Computed values

When a nanosheet of SeTeZr (lattice parameters set to TiSeTe values) is calculated with DFT-LDA, the density of states within about 0.2 eV of the Fermi energy is 0.374 states/eV per atom.
We ran r2SCAN meta-GGA on MoO5W [Amm2] and found that its density of states within about 0.2 eV of the Fermi energy is 0.298 states/eV per atom.
We ran DFT (PBEsol) on NaLiBi2O6 [Cmmm] (remark: doubtful) and found that its density of states within about 0.2 eV of the Fermi energy is 0.090 states/eV per atom.
When CdMg2O6Zn3 [Cm] (-0.5% equibiaxial strain in (001)) is calculated with DFT (PBEsol), the unit cell dimension a is 17.03 Å, the lattice parameter b is 3.256 Å, the c-axis length is 5.694 Å, the density is 5.037 g/cm³, the average nearest-neighbor distance is 1.977 Å and the shortest Cd–neighbor distance in the first coordination shell is 2.142 Å.
We ran MACE-MPA-0 (machine-learned potential) on Sc2InGaO6 [P-3m1] and found that its E_f is -2.6 eV per atom.
We ran SevenNet-0 (machine-learned potential) on AlCu2Ru [F-43m] and found that its atomic volume is 13 A^3/atom.
We ran DFT (PBE) on a sheet of V2MoO8 (+1% uniaxial strain along a shortest lattice vector) and found that its calculated electronic band gap is 1.2 eV.
We ran rev-vdW-DF2 on germanium carbide [Imm2] and found that its atomic volume is 15 A^3/atom.
When C3PbSi2 [P63mc] (+3% equibiaxial strain in (11-20)) is calculated with DFT (PBEsol), the atomic volume is 13 A^3/atom.
When polar orthorhombic zirconia is calculated with HSE06@PBE, the calculated electronic band gap is 5.9 eV. Experiment gives ZrO2 (phase not stated) a band gap of 5.8 eV.
We ran DFT (PBE) on Ba2O6SnZr [P4/mmm] and found that its calculated minimum direct band gap is 2.654 eV. When BaZr0.5Sn0.5O3 (alloy, Pm-3m) is measured, the band gap is 4.2 eV (UV-vis diffuse reflectance at room temperature).
When HfTiO4 [Pmc21] (+1.5% biaxial strain in the (100) plane) is calculated with DFT (PBEsol), the harmonic average of the effective mass of holes over crystal directions is 3.191 m_0, the energy difference ΔE with respect to the unstrained lattice is 3.968 meV atom⁻¹ and the average in-plane stress (σxx + σyy)/2 (tensile > 0) is 2.485 GPa.
We ran r²SCAN+rVV10 on MoTaTe4 [P2/m] and found that its E_f is -0.3 eV per atom.
We ran DFT (PBE) on AlGa2LuO6 [R3] and found that its calculated minimum direct band gap is 3.429 eV.
When AlCu2O4Sc [P-6m2] (+1.5% equibiaxial strain in (11-20)) is calculated with DFT (PBEsol), the unit cell dimension a is 3.053 Å, the c-axis length is 23.07 Å, the density is 4.754 g/cm³, the average nearest-neighbor distance is 1.898 Å, the shortest Sc–neighbor distance in the first coordination shell is 2.072 Å and the longest center-to-vertex distance in the Sc coordination polyhedron is 2.083 Å.
When Al3Ir2Mn3 [P-6m2] is calculated with DFT (PBE), the E_f is -0.4 eV per atom.